First-principles data

LuCr4Cd8 (#139); GGA-PBE; net magnetization: 0.00 μB per atom
Mn (Im-3m); GGA-PBE (remark: not the ground state); net magnetization: 0.79 μB per atom
Heusler MnRh2Ge (#225); WC; net magnetization: 1.17 μB per atom; vs measured: net moment = 1.16 μB/atom
FePtNi (#44), on the lattice of FeCoNi; WC; net magnetization: 0.94 μB per atom
FeCoPtNi (#6), -2.25% uniaxial strain along [100]; GGA-PBEsol; net magnetization: 1.32 μB per atom; vs measured: unstrained Fe0.25Co0.25Ni0.25Pt0.25 (alloy, Fm-3m): saturation moment per atom = 1.464 μB (magnetization isotherm at 50 K)
PtMn3 (Pm-3m); SCAN (remark: not the ground state); net magnetization: 2.42 μB per atom
huntite-type LaFe3B4O12; revTPSS (remark: not the ground state); net magnetization: 0.75 μB per atom
HfV3N4 (Cmmm); LDA; net magnetization: 0.00 μB per atom
Mn5PtNi4 (P4/mmm); GGA-PBEsol; net magnetization: 2.15 μB per atom
Mo2CoAl (F-43m), on the lattice of Cr2CoAl; GGA-PBE; net magnetization: 0.00 μB per atom
ordered Co2Ge0.5Si0.5 (#26), spins ferromagnetic; rVV10; net magnetization: 0.21 μB per atom
Mn3Cu3CdAl5 (#99); GGA-PBE; net magnetization: 0.56 μB per atom
C14 ZrMn2, spins ferromagnetic; GGA-PBE; net magnetization: 0.29 μB per atom
Mn3BN3 (P4/mmm); r²SCAN; net magnetization: 1.79 μB per atom
NbFeCoSi (F-43m); rSCAN; net magnetization: 0.50 μB per atom
lanthanum orthoferrite (#167), started as R-3c; GGA-PBEsol; net magnetization: 0.61 μB per atom; vs measured: LaFeO3 (orthorhombic perovskite, Pnma): saturation moment per atom = 0.0088 μB (single crystal, in a saturating field, weak ferromagnetic moment of canted antiferromagnet, bulk)